First-principles data

## Al₂Mo₃N₆ [P6₃22, #182]
DFT-r2SCAN results
formation energy per atom: -0.96 eV/atom

## C14 NbFe₂
r²SCAN+rVV10 results
theoretical band gap: 0.00 eV

## La₅Mn₃N₈ [Pmmm, #47]
r²SCAN with spin-orbit coupling in second variation results
r2SCAN m_orb at the site with the largest local moment: -0.010 μB

## CuB₂O₄ [Pc, #7]
r²SCAN+U results
formation energy per atom: -2.08 eV/atom

## Zr3O [Cccm]
DFT-r2SCAN results
mean atomic volume: 17.9 Å³/atom
measured: Zr3O (R-3c): volume = 17.83 Å³/atom (diffraction)

## Ti₂Mn₃Si [R3̄m, #166]
DFT-r2SCAN results
G: 109 GPa
Young's modulus of elasticity: 247 GPa

## CeMnFeB₆ [Imm2, #44], no spin
DFT-r2SCAN results
mean atomic volume: 8.9 Å³/atom

## NiO [P63/mmc]
DFT-HSE06 results
average altermagnetic splitting ⟨ΔE⟩ from HSE06: 0.097 eV